* Na2CaCoF7 (space group Ima2): PBE+U maximum site-projected spin moment 3.280 μB
* Sr4V2TlO9 (space group Fmm2): PBE+U maximum site-projected spin moment 0.830 μB
* VHfS4 (space group Pc): TPSS maximum site-projected spin moment 1.161 μB
* FeLi2RbO3 (space group Cmcm): PBE+U maximum site-projected spin moment 4.100 μB
* Bi2FeAlO6 (space group C2/m): PBE+U (remark: doubtful) maximum site-projected spin moment 4.223 μB
* V3Fe2Ca5O14 (space group P1): PBE+U maximum site-projected spin moment 3.750 μB
* FeCaOS (space group Cmc2_1), (001) in-plane biaxial strain of -1.5%: vdW-DF-cx maximum site-projected spin moment 2.942 μB
* MnSb2O6 (space group P321): r²SCAN maximum site-projected spin moment 4.560 μB [observed: ordered moment 4.6 μB (for Mn, at 2.6 K, by neutron diffraction, on a powder)]